Simulation summary

[r2SCAN meta-GGA] IrTe (P63/mmc): V/N = 20.3 Å³ per atom; vs lab value: volume = 18.09 Å³/atom (diffraction)
[r2SCAN+rVV10] In2SiO3 (Cmc2_1): V/N = 18.0 Å³ per atom
[r2SCAN meta-GGA] MgScN (P4/nmm): V/N = 14.7 Å³ per atom
[r2SCAN meta-GGA] Ba2SmMgN3 (Pnma): V/N = 19.1 Å³ per atom
[r2SCAN+rVV10] BiSeO2 (P1): V/N = 18.1 Å³ per atom
[r2SCAN meta-GGA] VTcO3 (R3c): V/N = 10.2 Å³ per atom
[DFT (PBEsol)] Pt4Ge (P4/mbm): V/N = 15.0 Å³ per atom
[r2SCAN+rVV10] LaGa2P3 (Cmc2_1): V/N = 23.9 Å³ per atom
[r2SCAN+U] KV(HPO3)2 (Cmc2_1): V/N = 12.6 Å³ per atom
[r2SCAN meta-GGA] HfAl4GeSb (Pmm2): V/N = 21.4 Å³ per atom
[r2SCAN+rVV10] CsScGeSe4 (I-4): V/N = 32.4 Å³ per atom
[HSE06 hybrid DFT] Na5GeP3 (P21/c): V/N = 21.5 Å³ per atom
[HSE06 hybrid DFT] CuFeO2 (P42/mmc): V/N = 14.3 Å³ per atom; vs lab value: CuFeO2 (R-3m): volume = 11.41 Å³/atom (diffraction)
[r2SCAN meta-GGA] Ta3WMn4 (Im-3m): V/N = 13.9 Å³ per atom
[r2SCAN meta-GGA] Mn2SiN3 (Cmc21): V/N = 10.7 Å³ per atom
[r2SCAN meta-GGA] Tl3Ba3HfIrTa4O18 (P-3m1): V/N = 13.5 Å³ per atom
[r2SCAN+rVV10] columbite-type zinc metavanadate: V/N = 9.9 Å³ per atom; vs lab value: ZnV2O6 (C2): volume = 11.07 Å³/atom (diffraction)
[r2SCAN meta-GGA] AlSi (F-43m): V/N = 23.4 Å³ per atom
[r2SCAN meta-GGA] Zr2SbP (P63/mmc): V/N = 21.3 Å³ per atom
[r2SCAN meta-GGA] silver orthovanadate (Ag3VO4) (Pnma): V/N = 15.2 Å³ per atom; vs lab value: Ag3VO4 (C2/c): volume = 14.55 Å³/atom (153 K, diffraction)
[r2SCAN+rVV10] 1T-ZrS2 (P-3m1): V/N = 22.9 Å³ per atom
[r2SCAN meta-GGA] Zn3ScN3 (R3m): V/N = 11.4 Å³ per atom
[r2SCAN+rVV10] Ge3As2Se3 (R-3m): V/N = 25.6 Å³ per atom
[r2SCAN meta-GGA] Hf2PtSi2 (P2_1/m), no spin: V/N = 16.5 Å³ per atom